First-principles data

At the r2SCAN-L level, C8H4Cl2N2 (C2/c) (at 4 GPa) shows a calculated smallest direct gap of 2.368 eV.

According to r2SCAN, W<sub>4</sub>MoN<sub>5</sub> (P-6m2) has a density of states within about 0.2 eV of the Fermi level of 0.520 states/eV per atom.

At the PET-OMat-S (machine-learned potential) level, UCoGa<sub>5</sub> (P4/mmm) (+3% [001] uniaxial strain) shows an energy relative to the unstrained cell of 6.232 meV/atom and a uniaxial stress, positive in tension of 3.725 GPa.

At the PBEsol level, GdCoPb<sub>5</sub> (P4/mmm) shows a density of states within about 0.2 eV of the Fermi level of 0.685 states/eV per atom, a spin polarisation near the Fermi level of -25.32 % and a largest spin moment on one atom of 6.925 μB.

At the r2SCAN level, PbN3Br (P2_1/m) shows a median energy of the optical transitions of 5.494 eV.

According to PET-OMat-S (machine-learned potential), Cs<sub>2</sub>InI<sub>5</sub> (P4/mmm) has a shear modulus (Hill average) of 2.44 GPa, a Young's modulus (Hill average) of 6.56 GPa, an elastic constant C11 of 14.01 GPa, an elastic constant C12 of 1.12 GPa, an elastic constant C13 of 2.93 GPa and an elastic constant C33 of 23.12 GPa.

At the r2SCAN level, Ta2RuGe2 (P4/mbm) shows a density of states within about 0.2 eV of the Fermi level of 0.268 states/eV per atom, a shear modulus (Hill average) of 110.2 GPa, a Young's modulus (Hill average) of 281.4 GPa, an elastic constant C11 of 372.9 GPa, an elastic constant C12 of 161.7 GPa and an elastic constant C13 of 133.1 GPa.

At the BEEF-vdW level, GaBiTe<sub>2</sub> (P-1) shows a density of states within about 0.4 eV of the Fermi level of 0.343 states/eV per atom.

According to PBEsol, Ru<sub>3</sub>PtNiAl<sub>5</sub> (P4mm) has a volume of 13.1 Å³ per atom.

At the HSEsol level, MnSO4 (Cmcm) (-3.6% biaxial strain in the (001) plane, other dimensions held) shows a magnetic moment of 0.83 μB per atom.

According to PBEsol, Rb<sub>2</sub>PbBr<sub>4</sub> (C2/m) has a hole mass (harmonic mean over directions) of 1.493 m_e.

At the HSE06 level, Ni<sub>2</sub>Pd<sub>2</sub>Cu (Cmcm) (remark: doubtful: the cell isn't fully relaxed) shows a magnetic moment of 0.40 μB per atom.

At the PET-OMat-S (machine-learned potential) level, Sr<sub>2</sub>Ag<sub>2</sub>MgO<sub>2</sub>Se<sub>2</sub> (I4/mmm) shows an elastic constant C44 of 33.55 GPa, a Poisson's ratio (Hill average) of 0.261, a longitudinal speed of sound in a polycrystal of 4.436 km/s, a transverse speed of sound in a polycrystal of 2.524 km/s and an elastic Debye temperature of 313.6 K.

According to HSE06, Cs3NaTe4 (Immm) (-0.8% uniaxial strain along [001]) has a lattice constant a of 5.887 Å, a lattice constant b of 6.608 Å, a lattice constant c of 20.43 Å, a density of 3.894 g/cm³, a mean distance to the nearest neighbour of 3.254 Å and a shortest distance from Cs to its first shell of neighbours of 3.880 Å.

According to HSE06, Pd<sub>8</sub>HgGe<sub>2</sub> (C2/m) has a density of states within about 0.4 eV of the Fermi level of 0.286 states/eV per atom.

According to MACE-MPA-0 (machine-learned potential), NbPt<sub>3</sub> (I4/mmm) has a formation energy of -0.66 eV per atom.

According to vdW-DF3-opt1, Ti<sub>3</sub>Pd<sub>5</sub> (P4/mmm) (external pressure of 10 GPa) has a volume of 14.4 Å³ per atom.

According to r2SCAN+D3(BJ)-ATM, C<sub>5</sub>H<sub>4</sub>N<sub>2</sub>O<sub>2</sub> (P2<sub>1</sub>/m) (remark: doubtful) has an electron effective mass of 3.03 electron masses.

At the PBEsol level, CoV (Pm-3m) (-1% uniaxial strain along [110]) shows a density of 7.848 g/cm³, a mean distance to the nearest neighbour of 2.464 Å, a shortest distance from V to its first shell of neighbours of 2.464 Å, a longest distance from V to its first shell of neighbours of 2.479 Å and a mean transverse strain of 0.368 %.

At the r2SCAN level, As<sub>2</sub>O<sub>3</sub> (P6<sub>3</sub>mc) shows a hole mass (harmonic mean over directions) of 2.062 m_e.

As measured, UPdAs2 (P4/nmm) has an ordered moment of 1.69 μB (for U, 8.7 K, neutron diffraction). According to HSE12s, UPdAs<sub>2</sub> (P4/nmm) has a density of states within about 0.2 eV of the Fermi level of 0.388 states/eV per atom, a spin polarisation near the Fermi level of 30.62 % and a largest spin moment on one atom of 1.880 μB.

At the PET-OMAD-S (machine-learned potential) level, Sc<sub>4</sub>AsSe<sub>4</sub> (C2/m) (remark: without LO-TO splitting) shows a highest zone-center phonon of 264 cm⁻¹.

At the SevenNet-0+D3(BJ) (machine-learned potential) level, Ag<sub>2</sub>InF<sub>5</sub> (Cmcm) shows a volume of 18.0 Å³ per atom.

At the PBEsol level, Cs<sub>2</sub>TlInCl<sub>6</sub> (P4/mmm) shows a calculated band gap of 0.00 eV.